First-principles data

With HSE06, we obtain for CsTlY2Te4 [P63/mmc] a calculated lowest direct bandgap of 2.38 eV.
Calculations on MgZn2S3 [Cmc21] with HSE06 yield a calculated lowest direct bandgap of 3.83 eV.
With HSEsol, we obtain for NaBaAlP2 [Cmme] a calculated lowest direct bandgap of 2.09 eV, a volumetric mass density of 3.45 g/cm³ and a formation energy ΔEcp relative to the most competing phases of 22 meV per atom.
Calculations on CsLuI4 [P2/c] with HSEsol yield a calculated lowest direct bandgap of 4.32 eV, a volumetric mass density of 4.54 g/cm³ and a formation energy ΔEcp relative to the most competing phases of 51 meV per atom.
With HSE06, we obtain for Hg4O2BrF [P1] a calculated lowest direct bandgap of 1.73 eV.
With HSE06, we obtain for PbO [P4/nmm] a calculated lowest direct bandgap of 3.15 eV. When it is measured, the smallest direct gap is 2.84 eV (300 K, optical absorption).
With HSEsol, we obtain for CuHS [P212121] a calculated lowest direct bandgap of 2.89 eV, a volumetric mass density of 3.58 g/cm³ and a formation energy ΔEcp relative to the most competing phases of -38 meV per atom.
With r²SCAN, we obtain for Rb2CrSiTe4 [I222] a calculated lowest direct bandgap of 0.46 eV.
With HSE06, we obtain for AuTeBr7 [P1] a calculated lowest direct bandgap of 2.01 eV.
Calculations on Nb4O5I8 [C2] with HSE06+D3 yield a calculated lowest direct bandgap of 1.49 eV, a calculated Eg (with SOC) of 1.39 eV, a volumetric mass density of 5.54 g/cm³ and a formation energy ΔEcp relative to the most competing phases of 16 meV per atom.
With HSE06, we obtain for NaBiO3 [Fd-3m] a calculated lowest direct bandgap of 1.32 eV.
Calculations on LiCuS [Ibam] with HSE06 yield a calculated lowest direct bandgap of 3.01 eV.
Calculations on CoSbAs [P21/c] with HSE06 yield a calculated lowest direct bandgap of 0.71 eV.
With HSEsol, we obtain for NaCdSb [Pnma] a calculated lowest direct bandgap of 0.63 eV, a volumetric mass density of 5.42 g/cm³ and a formation energy ΔEcp relative to the most competing phases of 5 meV per atom.
With HSE06, we obtain for silica sodalite (SiO2) a calculated lowest direct bandgap of 7.17 eV. Experiment gives SiO2 (P42/mnm) an optical gap of 8.75 eV (single crystal, 290 K, optical absorption threshold).
With HSE06, we obtain for orthorhombic CaHfO3 [Pnma] a calculated lowest direct bandgap of 6.16 eV.
Calculations on TlVBr3 [P63/mmc] with r2SCAN+U yield a calculated lowest direct bandgap of 2.68 eV.
With HSE06, we obtain for RbRaBr3 [Pnma] a calculated lowest direct bandgap of 5.05 eV.
Calculations on KAgTe [P-6m2] with HSEsol yield a calculated lowest direct bandgap of 1.29 eV, a volumetric mass density of 4.81 g/cm³ and a formation energy ΔEcp relative to the most competing phases of 16 meV per atom.
With r2SCAN+rVV10, we obtain for Cr3S2Cl2 [P-1] a calculated lowest direct bandgap of 0.40 eV.
Calculations on ZnMn2O3 [P-4m2] with HSE06 yield a calculated lowest direct bandgap of 1.90 eV and a volumetric mass density of 4.86 g/cm³.
With r2SCANh, we obtain for Lu2Bi2O5Br2 [P-4m2] a calculated lowest direct bandgap of 3.38 eV, a volumetric mass density of 8.19 g/cm³ and a formation energy ΔEcp relative to the most competing phases of 133 meV per atom.
Calculations on AgScTe2 [I-42d] with HSE06 yield a calculated lowest direct bandgap of 2.46 eV, a volumetric mass density of 4.93 g/cm³ and a formation energy ΔEcp relative to the most competing phases of 151 meV per atom.
Calculations on MgZnB2O5 [P-1] with HSE06 yield a calculated lowest direct bandgap of 6.47 eV.
Calculations on CdZnAsBr7 [P63mc] with HSE06 yield a calculated lowest direct bandgap of 1.93 eV.
With r2SCAN+U, we obtain for FeF4 [P21/c] a calculated lowest direct bandgap of 1.89 eV.
Calculations on BCl3 [P63/m] with HSE06 yield a calculated lowest direct bandgap of 6.29 eV.
Calculations on HgCd2O3 [C2/m] with HSE06 yield a calculated lowest direct bandgap of 1.23 eV.
With HSE06, we obtain for Y2MnCrO7 [Imma] a calculated lowest direct bandgap of 2.43 eV and a volumetric mass density of 5.45 g/cm³.
With HSE06, we obtain for Ba2CuAlS4 [Fddd] a calculated lowest direct bandgap of 2.78 eV and a formation energy ΔEcp relative to the most competing phases of 88 meV per atom.
Calculations on Cs2HgF4 [I4/mmm] with r²SCAN yield a calculated lowest direct bandgap of 3.98 eV.
Calculations on BaCuN [C2/c] with HSE06 yield a calculated lowest direct bandgap of 0.53 eV.